Computed values

Compound & Space group & System & Functional & Remark & Volume [Å³ per atom] & measured \\
\hline
Cd₄ZnO₅ & R-3m, rhombohedral & - & PET-OMAD-S (machine-learned potential) & - & 12.3 & - \\
Ti₂Si₃C₅ & P3m1, trigonal & under 2 GPa pressure & r²SCAN & - & 11.3 & - \\
half-Heusler ScPtSb & F-43m, cubic & - & r²SCAN & - & 21.4 & - \\
cubic perovskite CsCdF₃ & - & (001) plane strained biaxially by -1.6% & PBE & - & 18.6 & - \\
B2 WMo & - & uniaxial strain ∥ [111]: -3% & PET-OMAD-S (machine-learned potential) & - & 15.3 & - \\
MgCd₃Zn₃O₇ & Cm, monoclinic & uniaxial strain ∥ [001]: -0.8% & MACE-MPA-0 (machine-learned potential) & - & 14.1 & - \\
Ti3Cu2Al2 & I4mm & -1.5% biaxial strain in the (001) plane & EAM (force field) & - & 15.8 & - \\
Cd₂InN & Cmcm, orthorhombic & - & PBE & doubtful & 21.0 & - \\
BaPbSO₆ & F-43m, cubic & - & r²SCAN & - & 15.4 & - \\
VWN2 & Pmm2 & - & PBE+rVV10L & - & 9.5 & - \\
Fe2PtNi & Cmmm & - & MACE-MPA-0 (machine-learned potential) & - & 12.9 & - \\
B2 CoGa & Pm-3m & -1.6% uniaxial strain along [111] & PET-MAD-S 1.6 (machine-learned potential) & - & 11.3 & unstrained CoGa (Pm-3m): volume 11.92 Å³/atom (diffraction) \\
rock salt MgSe & Fm-3m, cubic & - & PBE & - & 20.9 & - \\
IrCo₂Pt & I-4m2, tetragonal & (100) plane strained biaxially by -0.5% & PBEsol & - & 12.5 & - \\
GeSi₃O₈ & C2, monoclinic & (001) plane strained biaxially by -0.8% & rigid-ion Morse (force field) & - & 14.2 & - \\
anatase TiO₂ & - & - & MACE-MPA-0+D3(BJ) (machine-learned potential) & - & 11.6 & volume 11.36 Å³/atom (diffraction) \\
SnGeSi₁₄ & P-42m, tetragonal & - & PBEsol & - & 20.9 & - \\
SiSn & P6₃mc, hexagonal & - & PBE & - & 28.2 & - \\
ZrCu & Pm-3m & -1.5% biaxial strain in the (001) plane & EAM (force field) & - & 16.1 & - \\
Hf3GeO8 & Cmmm & - & PET-OMat-S (machine-learned potential) & - & 10.6 & - \\
YTaO₄ & P-4m2, tetragonal & under 3 GPa pressure & optB88-vdW & - & 11.3 & YTaO4 (P2/c) at ambient pressure: volume 12.22 Å³/atom (diffraction) \\
hexagonal CrSi₂ & - & - & PBEsol & - & 11.6 & volume 12.02 Å³/atom (diffraction) \\
2H-WSe2 & P63/mmc & - & SevenNet-l3i5+D3(BJ) (machine-learned potential) & - & 20.0 & volume 20.15 Å³/atom (diffraction) \\
SnSO₅ & Pnma, orthorhombic & - & r²SCAN & - & 15.1 & - \\
Zn₂SnGeO₆ & R3, rhombohedral & (0001) plane strained biaxially by +2% & SevenNet-0 (machine-learned potential) & - & 11.1 & - \\
CaPbSn₂O₆ & P4/mmm, tetragonal & under 15 GPa pressure & PBEsol & - & 12.3 & - \\
TiSiO₄ & I4₁md, tetragonal & - & SevenNet-l3i5 (machine-learned potential) & - & 9.3 & - \\
Mo₂NbW₂C₅ & R-3m, rhombohedral & under 10 GPa pressure & PBEsol & - & 10.1 & - \\
α-Ti & P63/mmc & - & PBEsol & - & 16.7 & volume 17.66 Å³/atom (diffraction) \\
NiAs-type MoN & - & - & PBE & - & 10.2 & MoN (P63mc): volume 10.01 Å³/atom (diffraction) \\
cubic perovskite CaTiO₃ & - & optimized from a Cmmm geometry & rigid-ion Morse (force field) & - & 11.4 & CaTiO3 (Pnma): volume 11.18 Å³/atom (diffraction) \\
GeSi₅N₈ & Pm, monoclinic & uniaxial strain ∥ [010]: +1% & PBE & - & 11.0 & - \\